DFT-r2SCAN predicts that Co3O4 [Fd-3m] (remark: without LO-TO splitting) has a top zone-centre optical mode of 687 cm-1. In experiments on it, the highest zone-centre phonon is 691 cm⁻¹ (normal cubic spinel, Raman).
rVV10 predicts that alpha-Cr2O3 (remark: without LO-TO splitting) has a top zone-centre optical mode of 623 cm-1.